La2HfRh4Sn3 (space group P-4m2, no. 115)
functional: PET-MAD-S 1.6 (machine-learned potential)
bulk modulus B0: 106 GPa

Ta2Co2Al (space group P4/mbm, no. 127)
functional: PBEsol
remark: without LO-TO splitting
top zone-centre optical mode: 327 1/cm

VMoPd8 (space group P4/m, no. 83)
functional: SevenNet-0 (machine-learned potential)
lowest zone-center optical phonon frequency (negative if imaginary): 51.51 1/cm

rock-salt NpP
functional: PBEsol
a-axis lattice constant: 5.521 angstrom
ρ_calc: 10.58 g/cm^3
mean nearest-neighbor separation: 2.760 angstrom
minimum Np–neighbor distance d_min: 2.760 angstrom
lab value: a = 5.615 Å (NaCl type)

Ti2Co3Ni2Al3 (space group P4mm, no. 99), at 8 GPa
functional: PBEsol
a-axis lattice constant: 2.795 angstrom
ρ_calc: 6.793 g/cm^3
mean nearest-neighbor separation: 2.450 angstrom
shortest Ni–neighbor distance in the first coordination shell: 2.435 angstrom
ΔV/V0: -3.919 %

Al3B3N3SbP2 (space group P31m, no. 157), (0001) in-plane biaxial strain of +1.5%
functional: HSE06
theoretical Eg: 1.2 eV

LiGaSe2 (space group I-42d)
functional: vdW-DF-C09
directional harmonic mean hole mass ⟨1/mh*⟩⁻¹: 0.445 m0

AuCuIn2Se2Te2 (space group C2, no. 5), lattice fixed to that of AgCuIn2Se2Te2
functional: PBEsol
theoretical Eg: 0.0 eV

Mg2La2Sb2O (space group I4/mmm, no. 139)
functional: MACE-MPA-0 (machine-learned potential)
bulk modulus B0: 60 GPa

TaTi3P2 (space group I4mm, no. 107)
functional: r2SCAN+SOC
remark: doubtful: the average over energy may be far from the value at the Fermi level itself, and can even change the other way
DOS within ~0.2 eV of EF: 0.536 states/eV per atom

B6NP5 (space group Pmm2, no. 25), +3% (001) biaxial strain, out-of-plane dimension fixed
functional: LDA
me*: 0.44 m0

CdPb4S5 (space group I4/mmm, no. 139), +2% [100] uniaxial strain
functional: PBEsol
directional harmonic mean hole mass ⟨1/mh*⟩⁻¹: 0.209 m0
energy difference ΔE with respect to the unstrained lattice: 1.819 meV per atom
σ (uniaxial, tension positive): 1.231 GPa

ordered Cd0.2Zn0.8Se (space group I4/mmm, no. 139)
functional: r2SCAN
theoretical Eg: 0.0 eV
lab value: Cd0.2Zn0.8Se (alloy, zincblende, F-43m): band gap 2.37 eV (film, 300 K, spectroscopic ellipsometry)

Pb2CdSSe2 (space group I4mm, no. 107), (001) in-plane biaxial strain of +1.6%
functional: PET-MAD-S 1.6 (machine-learned potential)
average volume per atom: 27 Å3/atom

Fe8Pt6CoPd (space group P-1, no. 2)
functional: r2SCAN
DOS within ~0.4 eV of EF: 0.515 states/eV per atom
spin polarization P close to the Fermi level: -55.28 %
largest atomic spin magnetic moment: 3.339 μB

KAgO2 (space group Pmmm, no. 47), (001) in-plane biaxial strain of -2%
functional: AM05
directional harmonic mean hole mass ⟨1/mh*⟩⁻¹: 1.665 m0
energy difference ΔE with respect to the unstrained lattice: 4.947 meV per atom
mean in-plane stress (negative in compression): -2.518 GPa

InYPd5AsP (space group P4mm, no. 99)
functional: MACE-MPA-0 (machine-learned potential)
average volume per atom: 17 Å3/atom

MnFe3Pd3Ni (space group Pmm2, no. 25), (001) in-plane biaxial strain of +2.4%
functional: r2SCAN
remark: doubtful
energy difference ΔE with respect to the unstrained lattice: 14.45 meV per atom

C9H5N (space group P-1, no. 2), at 2 GPa
functional: rVV10
lowest zone-center optical phonon frequency (negative if imaginary): 40.58 1/cm

ordered TiRhGa0.5Al0.5 (space group P-6m2, no. 187)
functional: optPBE-vdW
DOS within ~0.2 eV of EF: 0.679 states/eV per atom

ordered Mg0.25Zn0.75Te (space group P3m1, no. 156)
functional: PBEsol
remark: doubtful
orientationally averaged electronic relative permittivity εr,∞: 8.097
zero-frequency electronic refractive index (directional average): 2.845

V4O9 (space group Pnma, no. 62)
functional: PBEsol
average volume per atom: 11 Å3/atom
lab value: volume 11.76 Å³/atom (diffraction)

CoAu5 (space group Cmmm)
functional: PBEsol
remark: not the ground state
theoretical Eg: 0.0 eV

FeGe2C6P6 (space group P-31m, no. 162)
functional: rVV10
remark: doubtful
me*: 0.61 m0